Formula	Symmetry	Case	Functional	Calculated band gap [eV]	experiment
Mo1 Ni1 O3	R3̄	-	r2SCAN	0.00	-
Fe6 Mn5 Ni1	Immm	-	PBEsol+DMFT	0.00	-
Ba2 O7 Sn2 Sr1	I4/mmm	pressure: 10 GPa	HSE06	4.55	-
Al5 Ga3 N8	C222	uniaxially strained by -1.5% along [100]	HSE06	3.70	-
Ba1 In2 O4	R3̄m	-	rev-vdW-DF2	0.95	Ba1 In2 O4 (monoclinic, P21/c): band gap 2.8 eV (powder, diffuse reflectance)
Hf1 Pt1 S4	P1	pressure: 3 GPa	HSE06+D3(BJ)	1.43	-
P2 Pb3 Se6	P3̄	uniaxially strained by +2% along [11̄00]	SCAN0	2.05	-
Pb3 Pd2	P6₃/mmc	-	WC	0.00	-
AuCu3-type LuGa₃	-	-	r²SCAN+SOC	0.00	band gap 0 eV (a metal, no gap)
C2 Ga1 Nb4 Pb1	P6̄m2	-	LDA	0.00	-
Cd5 Hg1 Se4 Te2	P3m1	-	TPSSh	0.51	-
Ge2 Nb1 Ni3	P6₃/mmc	-	LDA	0.00	-